Calculated properties

RhMnP (P-62m) by r²SCAN => log moment slope with log volume 0.72, hydrostatic bulk modulus 169 GPa [expt.: bulk modulus 213.5 GPa (high-pressure X-ray diffraction)]
C15H11ClLiN3O4 (P-1) by r2SCAN+rVV10 => electrons per atom (filled shells, C 2p) 2.8, band centre from the valence band top (filled shells, C 2p) -4.89 eV, electrons per atom (filled shells, O 2p) 4.7, band centre from the valence band top (filled shells, O 2p) -3.63 eV, electrons per atom (filled shells, N 2p) 3.6, band centre from the valence band top (filled shells, N 2p) -3.51 eV
Ru2LaCaSi4 (Pm) by r²SCAN => elastic constant (C46) -7.3 GPa
Pa9O2N14 (P-3) by r²SCAN => reflectance (450 nm) 39 %, reflectance (550 nm) 33 %, reflectance (633 nm) 29 %, reflectance (650 nm) 29 %